Simulation summary

FeCo3Pd3 [Imm2] by EAM (force field) -> K0 182 GPa
In6NSb2PAs2 [Cm, No. 8], (001) in-plane biaxial strain of +2.4% by r2SCAN+SOC -> average DOS within approximately ±0.4 eV of the Fermi level 0.108 states/eV per atom
TaRhPtZn [I-4m2, No. 119] by PET-OMat-S (machine-learned potential) -> K0 215 GPa
LaPtGaO6 [P312, No. 149] by optB88-vdW -> average DOS within approximately ±0.2 eV of the Fermi level 0.886 states/eV per atom
Cs2Ag2ZrSe4 [C2, No. 5] by r²SCAN -> total energy minus that of the C222 configuration in which 100% of pairs are unlike 122.9 meV/atom
ordered In0.5Al0.5As [P3m1, No. 156], (11-20) in-plane biaxial strain of -2% by DD-RSH-CAM -> calculated electronic band gap 1.43 eV
BaCu2Sn2 [P4/nmm] by PBEsol -> formation energy -0.37 eV per atom
orthorhombic calcium zirconate, ε_[010] = -0.8%, uniaxial by HSE06 -> calculated electronic band gap 5.57 eV
Cu2MnCl4 [I-4] by evGW0@r2SCAN -> calculated electronic band gap 3.27 eV
MgLu2O4 [Cmce] by SevenNet-l3i5 (machine-learned potential) -> cell volume per atom 12.1 Å³ per atom
Ca3CoO [Pm-3m, No. 221], spin spiral with a rotation angle of 120° by PBEsol -> mean NN distance 2.531 Å
Ag5Li3 [P4/mmm], at 9 GPa by HSE06 -> calculated electronic band gap 0.00 eV
NiF2 [Pa-3], on the lattice of PdF2 by HSE06 -> largest atomic spin magnetic moment 1.837 Bohr magnetons; vs measured: unstrained NiF2 (rutile with small orthorhombic distortion below TN, P42/mnm): ordered moment 1.96 μB (single crystal, for Ni, 10 K, high-energy nonresonant magnetic x-ray diffraction)
Co3PtCu [R3m], at 10 GPa by r²SCAN -> net spin moment 1.13 μB per atom
Ta2NbMo5 [I4/mmm, No. 139] by HSE06 -> K0 257 GPa
YSc4BN6 [P2/m, No. 10] by r²SCAN -> formation energy -1.40 eV per atom
Cu5AgSe [P4/mmm] by r²SCAN -> average DOS within approximately ±0.2 eV of the Fermi level 0.355 states/eV per atom
SnPt2S3Se3 [P3m1, No. 156] by HSE06+D3(BJ) -> calculated electronic band gap 1.06 eV
In2Ga2ZnCuO8 [Pm, No. 6], ε_[010] = +1%, uniaxial by PBEsol -> average DOS within approximately ±0.4 eV of the Fermi level 0.161 states/eV per atom, spin polarization ratio near the Fermi energy -81.27 %, largest atomic spin magnetic moment 0.610 Bohr magnetons, strain energy Es 0.281 meV/atom, axial stress under uniaxial loading (tensile positive) 1.068 GPa
Sc5Bi4Te [Immm, No. 71] by PET-MAD-S 1.6 (machine-learned potential) (remark: without LO-TO splitting) -> highest phonon wavenumber at q = 0 (without LO–TO splitting) 186 cm⁻¹
Zn2InP2 [I4/mmm] by HSEsol+SOC -> calculated electronic band gap 0.00 eV
CdPb4Te5 [I4/mmm, No. 139] by vdW-DF3-opt1 (remark: doubtful: the gap is so narrow that the bands may be inverted) -> conduction-band effective mass 0.15 m_0
Au4CuAg4 [I-42m, No. 121] by MACE-MPA-0 (machine-learned potential) (remark: without LO-TO splitting) -> highest phonon wavenumber at q = 0 (without LO–TO splitting) 198 cm⁻¹
PtMo2Se2Te4 [P-6m2, No. 187], (0001) in-plane biaxial strain of +2% by HSE06 -> average DOS within approximately ±0.2 eV of the Fermi level 0.233 states/eV per atom